Task: estimate the r2SCAN+U result for Ni1 O4 Te1 (P2_12_12).
Answer: V/N 10.8 Å³/atom

Q: What does r²SCAN give for As1 Hf1 V1 (Pnma)?
A: The E_f is -0.88 eV/atom.

Task: estimate the r²SCAN result for Fe1 H8 Ta3 (Pm-3m).
Answer: V/N 7.2 Å³/atom

Q: What does r²SCAN give for dichromium tritelluride (Ia-3)?
A: The total magnetic moment per atom is 1.20 μB/atom.
Experiment gives Cr2Te3 (P-31c) a net moment of 0.8 μB/atom (from magnetisation measurements).

Task: estimate the r²SCAN result for ordered NaI0.5Cl1.5 (P6_3/mmc).
Answer: total magnetic moment per atom 0.00 μB/atom

Task: estimate the r²SCAN result for Li4 Mn2 P3 (C222).
Answer: V/N 16.2 Å³/atom

Task: estimate the r²SCAN result for B5 Pt1 Sc2 Ti2 (Cmcm) (remark: the magnetic order is undecided).
Answer: total magnetic moment per atom 0.10 μB/atom

Q: What does r2SCAN+rVV10 give for Cs3Al2Cr4F21 (Cmcm)?
A: The compression modulus is 46 GPa.